Simulation summary

Mn$_2$CoNiGe$_2$ [P$\bar{6}$m2]; r2SCAN meta-GGA; volume per atom: 13 Å³ per atom
Cs$_2$CoVO$_5$ [P2$_1$]; r2SCAN meta-GGA; volume per atom: 21 Å³ per atom
Sr$_2$CaWO$_6$ [Fm$\bar{3}$m]; r2SCANh; volume per atom: 14 Å³ per atom; vs expt.: Sr2CaWO6 (P21/c): volume = 13.84 Å³/atom (293 K, diffraction)
CaHfN$_2$ [P4/nmm]; r2SCAN meta-GGA; volume per atom: 16 Å³ per atom
LaBiF$_6$ [P$\bar{6}$m2]; r2SCAN meta-GGA; volume per atom: 13 Å³ per atom
AgBI4 [I-4]; r2SCAN meta-GGA; volume per atom: 37 Å³ per atom
Ga$_2$ReO$_6$ [P4$_2$/mnm]; r2SCAN meta-GGA; volume per atom: 10 Å³ per atom
Li17Mn7O22(SeO3) [Cm]; r2SCAN+U; volume per atom: 8 Å³ per atom
Co3IrO6 [R3]; r2SCAN+U; volume per atom: 10 Å³ per atom
RbBa4Sb3O [I4/mcm]; r2SCAN+rVV10; volume per atom: 37 Å³ per atom
ThOs [P6$_3$/mmc]; r2SCAN+rVV10; volume per atom: 24 Å³ per atom
Zr2Ni12P7 [P-6]; r2SCAN meta-GGA; volume per atom: 12 Å³ per atom; vs expt.: volume = 11.93 Å³/atom (diffraction)
RhIr2Te3Cl3 [Cmc21]; r2SCAN+D4; volume per atom: 24 Å³ per atom
Ba$_3$Er$_2$O$_6$ [Cmcm]; HSE06 hybrid DFT; volume per atom: 18 Å³ per atom
MgNb$_2$Ni$_3$Sn$_3$ [I$\bar{4}$m2]; r2SCAN meta-GGA; volume per atom: 18 Å³ per atom
LaNi2Be3 [P6/mmm]; r2SCAN meta-GGA; volume per atom: 13 Å³ per atom
NaGaTe2 [#140]; r2SCANh; volume per atom: 29 Å³ per atom
K$_2$CrOF$_5$ [Cmcm]; r2SCAN+U; volume per atom: 15 Å³ per atom
Rh2ZnSi [Fm-3m]; r2SCAN meta-GGA; volume per atom: 13 Å³ per atom
Li$_4$BO$_2$I$_3$ [C2]; DFT (PBE); volume per atom: 25 Å³ per atom
ZrPd$_2$Zn [Fm$\bar{3}$m]; r2SCAN meta-GGA; volume per atom: 16 Å³ per atom
lutetium(III) selenide [C2/m]; r2SCAN+rVV10; volume per atom: 25 Å³ per atom
MgAl2H8 [P2]; r2SCAN+rVV10; volume per atom: 9 Å³ per atom
sodium cuprate(III) [C2/m]; r2SCANh; volume per atom: 11 Å³ per atom; vs expt.: volume = 11.44 Å³/atom (diffraction)